rock-salt SrSe (space group Fm-3m) by revPBE+D3 => volume 30 Å³/atom; vs experiment: volume 30.23 Å³/atom (diffraction)
marcasite-type FeSe2 by revTPSS => isotropic shear modulus 99.5 GPa, isotropic Young's modulus 238 GPa, isotropic Poisson's ratio 0.193, elastic constant C11 237 GPa, elastic constant C12 46.2 GPa, elastic constant C13 92.0 GPa
tetragonal KIO4 (space group #88), on the r2SCAN+D4 structure by r²SCAN (remark: of the electrons alone, at long wavelengths) => refractive index 1.64, birefringence 0.0331; vs experiment: refractive index 1.6205 (tetragonal, at 589 nm)
orthorhombic Ca10Ge16B6O51 (space group #32) by revPBE => volume 12 Å³/atom
monoclinic B2S3 (space group #14) by vdW-DF-cx => volume 19 Å³/atom; vs experiment: volume 20.04 Å³/atom (diffraction)
monoclinic CsBa2SnS4Cl (space group #14), on the r2SCAN+rVV10 structure by PBE0 => theoretical least direct gap 4.48 eV
gamma-Si3N4 by SCAN => volume 8 Å³/atom; vs experiment: Si3N4 (P63/m): volume 10.40 Å³/atom (295 K, diffraction)
orthorhombic CsCeCdSe3 (space group #63) by r²SCAN0 (remark: in its own antiferromagnetic order) => net moment 0.0 μB/atom
BaV6O11 (space group P63/mmc) by rVV10 => net moment 0.6 μB/atom
rutile NiF2 by MS2 => volume 11 Å³/atom; vs experiment: volume 11.12 Å³/atom (diffraction)
cubic Pb (space group #225) by vdW-DF-cx => elastic constant C33 55.9 GPa, elastic constant C44 21.0 GPa, elastic constant C66 21.0 GPa; vs experiment: C44 14.4 GPa (fcc, single crystal, 298 K)
rhombohedral B4C (space group #166) by BEEF-vdW => longitudinal speed of sound 13.7 km/s, transverse speed of sound 8.53 km/s, Debye temperature 1429 K; vs experiment: longitudinal speed of sound 13.78 km/s (ceramic, hot pressed, 0.8% voids), transverse speed of sound 8.74 km/s (ceramic, density 2.51 g/cm3), Debye temperature 1370 K (calorimetric)
Eu (space group Im-3m) by rev-vdW-DF2 => isotropic shear modulus 9.65 GPa, isotropic Young's modulus 24.2 GPa, isotropic Poisson's ratio 0.252, elastic constant C11 20.5 GPa, elastic constant C12 14.1 GPa, elastic constant C13 14.1 GPa; vs experiment: Eu (bcc, Im-3m): shear modulus 7.9 GPa (300 K), Young's modulus 18.2 GPa, Poisson's ratio 0.167
orthorhombic SbSeI (space group #62) by r²SCAN+D3 => energy of formation -0.4 eV/atom; vs experiment: formation enthalpy -22.3 kcal/mol (vapour pressure measurement)
orthorhombic NiSO4 (space group #63), on the r2SCAN+U structure by RPA => cohesive energy 4.17 eV per atom
monoclinic Rb3Ta2AsS11 (space group #9) by HSE06, corrected for spin-orbit coupling => theoretical band gap 2.8 eV; vs experiment: optical gap 2.21 eV (powder, electronic absorption spectroscopy)